GFN1-xTB (tight binding) predicts that Be4MgTe5 (I-4m2) has a bulk modulus B of 86 GPa.
PET-OMAD-S (machine-learned potential) predicts that Ga2NP (Pmn21) has a bulk modulus B of 113 GPa.
SevenNet-l3i5 (machine-learned potential) gives Sc4RhCo3 (P4/mmm) a bulk modulus B of 136 GPa.
GGA-PBEsol gives Na2MnS2 (Ibam) (fixed Na2CoS2 cell) a bulk modulus B of 42 GPa.
GGA-PBEsol predicts that PbRuO3 (P21/m) has a bulk modulus B of 92 GPa. In the lab, PbRuO3 (orthorhombic perovskite Pbnm, Pnma) shows a bulk modulus of 189.8 GPa (powder, 300 K, synchrotron XRD in diamond anvil cell).
HSE gives Cu2Sn3Pb (Pn-3m) a bulk modulus B of 63 GPa.
BLYP gives BaHg2 (Imma) (remark: doubtful: it relaxed to a cell whose proportions differ from the given one's by over 8%) a bulk modulus B of 43 GPa.
r²SCAN gives ScNiC2 (Amm2) a bulk modulus B of 182 GPa.
MACE-MPA-0 (machine-learned potential) gives VAg6In (P4/mmm) (remark: not the ground state) a bulk modulus B of 72 GPa.
SevenNet-l3i5+D3(BJ) (machine-learned potential) predicts that MgCd4Te5 (R3m) has a bulk modulus B of 39 GPa.
GGA-PBEsol predicts that FeBiO4 (I41/a) has a bulk modulus B of 122 GPa.
MACE-MPA-0 (machine-learned potential) gives La6AsP4Bi (C2/m) a bulk modulus B of 63 GPa.